Task: estimate the GFN1-xTB (tight binding) result for B4P2AsSb (Cm, no. 8) (remark: without LO-TO splitting).
Answer: ω_max(Γ) 764 cm-1

Measurements on unstrained InSe (P63/mmc) find a highest zone-centre phonon of 227 cm⁻¹ (micro-Raman at room temperature).
Q: What does r²SCAN+D4 give for β-InSe (+1.6% biaxial strain in the (0001) plane, other dimensions held) (remark: without LO-TO splitting)?
A: The ω_max(Γ) is 221 cm-1.

Q: What does MACE-MPA-0 (machine-learned potential) give for PbHg3Se2Te2 (Cm, no. 8) (remark: without LO-TO splitting)?
A: The ω_max(Γ) is 128 cm-1.

In experiments on unstrained SrF2 (fluorite, Fm-3m), the highest zone-centre phonon is 383 cm⁻¹ (300 K).
Task: estimate the DFT-PBEsol result for cubic SrF2 (Fm-3m, no. 225) (-2% biaxial strain in the (110) plane) (remark: without LO-TO splitting).
Answer: ω_max(Γ) 305 cm-1

Q: What does Stillinger-Weber (force field) give for Zn2STe (R3m) (+2.25% uniaxial strain along [0001], other dimensions held) (remark: without LO-TO splitting)?
A: The ω_max(Γ) is 411 cm-1.

Task: estimate the SevenNet-l3i5 (machine-learned potential) result for YInSi2O7 (C2, no. 5) (remark: without LO-TO splitting).
Answer: ω_max(Γ) 1045 cm-1

Q: What does DFT-PBEsol give for a two-dimensional crystal of aluminum chloride AlCl3 (+2% biaxial strain in its plane) (remark: without LO-TO splitting)?
A: The ω_max(Γ) is 477 cm-1.

Experimentally, Si3N4 (P63/m) has a highest zone-centre phonon of 1047 cm⁻¹ (Raman).
Task: estimate the DFT-PBE result for β-Si3N4 (started as P63/m) (remark: without LO-TO splitting).
Answer: ω_max(Γ) 1028 cm-1

Q: What does PET-MAD-S 1.6 (machine-learned potential) give for fluorite-type PtSn2 (Fm-3m) (remark: without LO-TO splitting)?
A: The ω_max(Γ) is 137 cm-1.

Q: What does PET-OMat-S (machine-learned potential) give for hexagonal perovskite RbNiCl3 (-3% biaxial strain in the (0001) plane, other dimensions held) (remark: without LO-TO splitting)?
A: The ω_max(Γ) is 282 cm-1.

Q: What does MACE-MPA-0+D3(BJ) (machine-learned potential) give for Be2Zn3S3Se2 (R3m) (remark: without LO-TO splitting)?
A: The ω_max(Γ) is 550 cm-1.

Q: What does DFT-PBEsol give for Li2BaMgP2O8 (P-3m1, no. 164) (remark: without LO-TO splitting)?
A: The ω_max(Γ) is 1064 cm-1.

Experimentally, unstrained GeSe (gamma, hexagonal layered, P63mc) has a highest zone-centre phonon of 269 cm⁻¹ (Raman spectroscopy).
Task: estimate the PET-MAD-S 1.6 (machine-learned potential) result for rhombohedral GeSe (-1% biaxial strain in the (0001) plane) (remark: doubtful: it relaxed to a cell whose proportions differ from the given one's by over 8%; without LO-TO splitting).
Answer: ω_max(Γ) 185 cm-1

Task: estimate the DFT-PBE result for AlIn3As4 (P-43m) (on the lattice of AlIn3P4) (remark: without LO-TO splitting).
Answer: ω_max(Γ) 368 cm-1

Experiment gives unstrained GaN (P63mc) a highest zone-centre phonon of 692 cm⁻¹ (300 K, inelastic x-ray scattering).
Q: What does DFT-PBE give for wurtzite GaN (P63mc, no. 186) (+1.5% biaxial strain in the (0001) plane) (remark: without LO-TO splitting)?
A: The ω_max(Γ) is 645 cm-1.

Task: estimate the MACE-MPA-0 (machine-learned potential) result for NbSiC2 (P3m1, no. 156) (remark: without LO-TO splitting).
Answer: ω_max(Γ) 700 cm-1

Q: What does SevenNet-0 (machine-learned potential) give for In2Os2O7 (Fd-3m) (remark: without LO-TO splitting)?
A: The ω_max(Γ) is 634 cm-1.

Task: estimate the PET-OMAD-S (machine-learned potential) result for intermetallic Ag3Cu3Sn2 (Pmm2, no. 25) (remark: without LO-TO splitting).
Answer: ω_max(Γ) 189 cm-1

Experimentally, unstrained Si (4-layer polytype, P63/mmc) has a highest zone-centre phonon of 516 cm⁻¹ (powder, Raman at room temperature).
Q: What does optB86b-vdW give for lonsdaleite Si (+4.5% biaxial strain in the (0001) plane, other dimensions held) (remark: without LO-TO splitting)?
A: The ω_max(Γ) is 474 cm-1.

Q: What does EAM (force field) give for Fe2CoPt (Cmcm) (remark: without LO-TO splitting)?
A: The ω_max(Γ) is 319 cm-1.

Task: estimate the DFT-PBE result for intermetallic TiFe3 (P4/mmm, no. 123) (remark: doubtful; without LO-TO splitting).
Answer: ω_max(Γ) 301 cm-1

Q: What does DFT-PBE give for B2 NiAl (Pm-3m) (+1.6% biaxial strain in the (111) plane) (remark: without LO-TO splitting)?
A: The ω_max(Γ) is 303 cm-1.

Q: What does MACE-MPA-0 (machine-learned potential) give for intermetallic FeMnNi2 (F-43m, no. 216) (remark: not the ground state; without LO-TO splitting)?
A: The ω_max(Γ) is 223 cm-1.

Task: estimate the DFT-PBEsol result for the hafnium zirconium carbide HfZrC2 (R-3m, no. 166) (-2% biaxial strain in the (0001) plane) (remark: without LO-TO splitting).
Answer: ω_max(Γ) 701 cm-1

Experimentally, ZrO2 (tetragonal, P42/nmc) at ambient pressure has a highest zone-centre phonon of 648 cm⁻¹ (powder, Raman spectroscopy).
Task: estimate the DFT-r2SCAN result for t-ZrO2 (at 5 GPa) (remark: without LO-TO splitting).
Answer: ω_max(Γ) 672 cm-1

In the lab, WS2 (P63/mmc) shows a highest zone-centre phonon of 438 cm⁻¹ (at 300 K, by infrared reflectance, on a pressed pellet).
Task: estimate the GFN1-xTB (tight binding) result for 3R-WS2 (-2% biaxial strain in the (10-10) plane) (remark: without LO-TO splitting).
Answer: ω_max(Γ) 451 cm-1

Task: estimate the SevenNet-0 (machine-learned potential) result for B2 NiGa (Pm-3m) (-3% biaxial strain in the (110) plane) (remark: without LO-TO splitting).
Answer: ω_max(Γ) 255 cm-1

In the lab, AlN (F-43m) shows a highest zone-centre phonon of 646 cm⁻¹ (film, infrared spectroscopic ellipsometry).
Q: What does SevenNet-l3i5+D3(BJ) (machine-learned potential) give for AlN (F-43m) (on the lattice of GaN) (remark: without LO-TO splitting)?
A: The ω_max(Γ) is 558 cm-1.

Q: What does DFT-PBE give for NbAlN2 (P-3m1) (-1.2% biaxial strain in the (0001) plane) (remark: without LO-TO splitting)?
A: The ω_max(Γ) is 704 cm-1.

Q: What does PET-OMat-S (machine-learned potential) give for intermetallic Ta2Ag (I4/mcm, no. 140) (remark: without LO-TO splitting)?
A: The ω_max(Γ) is 302 cm-1.

Q: What does DFT-PBEsol give for the sodium nickel oxide Na2NiO2 (Immm, no. 71) (+3% uniaxial strain along [100], other dimensions held) (remark: without LO-TO splitting)?
A: The ω_max(Γ) is 580 cm-1.

Q: What does DFT-PBEsol give for PtHg2 (P4/mmm) (-3% uniaxial strain along [110]) (remark: without LO-TO splitting)?
A: The ω_max(Γ) is 173 cm-1.